PBE predicts that Pb2ZrSnO6 (space group P4mm) (-3.6% axial strain in the [001] direction) (remark: doubtful) has a directionally averaged hole effective mass (harmonic mean) of 0.675 m_e.

r2SCAN gives NaMgF3 (space group Pnma) (+4.5% strain along [100], no Poisson relaxation) (remark: doubtful) a directionally averaged hole effective mass (harmonic mean) of 8.383 m_e.

RPBE+D3 predicts that GeSi3O8 (space group C2/m) (pressurized to 6 GPa) has a directionally averaged hole effective mass (harmonic mean) of 1.263 m_e.

LAK gives Mn2P (space group P-62m) (non-spin-polarized) a density of states N(E) averaged over approximately EF ± 0.2 eV of 1.019 states/eV per atom.

PBEsol gives Ca2TiSnO6 (space group I4/m) (on the lattice of Sr2TiSnO6) (remark: without LO-TO splitting) a highest Γ-point phonon frequency of 738 1/cm.

PBE+D3(BJ) gives ZrTiS2Se2 (space group Pm) (-1.2% biaxial strain in the (100) plane) a volume per atom of 20.7 Å³ per atom.

PET-MAD-S 1.6 (machine-learned potential) predicts that PbHfMoO6 (space group F-43m) has a softest optical mode frequency at q = 0 (negative if unstable) of -90.74 1/cm.

PBE gives cubic perovskite CaHfO3 (space group Pm-3m) (at 6 GPa) a conduction-band effective mass of 0.51 m_e.

PBEsol predicts that ScInN2 (space group P4/mmm) has an enthalpy of formation of -0.91 eV atom⁻¹.

PBE+U predicts that Y2TiCrO7 (space group Cmc2_1) has an enthalpy of formation of -3.30 eV atom⁻¹.

HSE06 gives tetragonal PbTiO3 (space group P4mm) (pressurized to 8 GPa) a calculated VBM–CBM gap of 2.82 eV.

Experiment gives unstrained In2O3 (R-3c) a volume of 12.61 Å³/atom (diffraction). PET-MAD-S 1.6+D3(BJ) (machine-learned potential) gives In2O3 (space group C2/m) (-1% axial strain in the [001] direction) a volume per atom of 13.0 Å³ per atom.